First-principles data

Within PBEsol, ordered In0.25Ga0.25Al0.5N in Pm, monoclinic is found to have a cell parameter a of 5.241 Å, a b-axis lattice constant of 3.220 Å and a lattice constant c of 5.610 Å.
Within rev-vdW-DF2, WTiSe4 (tungsten titanium selenide) in P-6m2, hexagonal is found to have a cell parameter a of 3.380 Å and a lattice constant c of 12.90 Å.
Experimentally, SiO2 (C2221) has a = 5.034, b = 8.755, c = 8.212 Å (diffraction, on the paper's own axes) and a density of 2.26 g/cm³ (α-tridymite, natural mineral). Within PBEsol, orthorhombic tridymite (silicon dioxide) in C2221, orthorhombic is found to have a cell parameter a of 4.971 Å, a b-axis lattice constant of 8.842 Å, a lattice constant c of 8.325 Å, a density ρ of 2.181 g/cm3, a mean NN distance of 1.625 Å and a minimum distance between any two atoms of 1.619 Å.
Ga substituting for Si in Si4Ge3C in P-43m (1 in 16) was studied in PBE, where its cell parameter a equals 5.308 Å, its average distance from the dopant site to its nearest neighbor equals 2.156 Å and its lattice volume change on a per-atom basis equals 0.606 %.
Within PBEsol, C substituting for N (site 3 of 3) in SrSi6N8 in Imm2 (1 in 16) is found to have a cell parameter a of 7.926 Å, a b-axis lattice constant of 9.299 Å, a lattice constant c of 4.847 Å, a mean dopant–neighbour distance over the 3 closest atoms of 1.811 Å and a lattice volume change on a per-atom basis of 1.175 %.
Zr substituting for Sr in CaCu5-type SrCu5 in P6/mmm (16.7% Zr) was studied in PBEsol, where its cell parameter a equals 5.097 Å, its lattice constant c equals 3.989 Å, its mean dopant–neighbour distance over the 18 closest atoms equals 3.055 Å and its lattice volume change on a per-atom basis equals -2.327 %.
intermetallic Fe2Ni in P-3m1, trigonal was studied in PBEsol, where its cell parameter a equals 3.967 Å, its lattice constant c equals 2.421 Å, its density ρ equals 8.573 g/cm3, its mean NN distance equals 2.415 Å and its minimum distance between any two atoms equals 2.411 Å.
ordered Mg0.5Zn0.5O in Ama2, orthorhombic was studied in PBE, where its cell parameter a equals 6.572 Å, its b-axis lattice constant equals 7.901 Å and its lattice constant c equals 7.904 Å.
Ga substituting for Sn in stannite Cu2CdSnSe4 in I-42m (1 in 4) was studied in r²SCAN, where its cell parameter a equals 5.807 Å and its mean dopant–neighbour distance over the 4 closest atoms equals 2.433 Å.
A (110) film of TaC (about 10 Å thick) was studied in PBE, where its cell parameter a equals 3.167 Å, its b-axis lattice constant equals 4.479 Å, its mean NN distance equals 2.173 Å and its distance between the outermost atomic planes equals 7.948 Å.
Within PBEsol, ordered Na0.8Li0.2F in R-3m, rhombohedral is found to have a cell parameter a of 3.196 Å and a lattice constant c of 39.41 Å.
Within PBE, a substitutional Sn impurity at the Al site (Sn_Al) in FeAl2F9 (iron aluminum fluoride) in P-3m1, trigonal (Sn doping level: 16.7%) is found to have a cell parameter a of 5.366 Å, a lattice constant c of 6.623 Å, a mean dopant–neighbour distance over the 6 closest atoms of 1.969 Å and a lattice volume change on a per-atom basis of 4.769 %.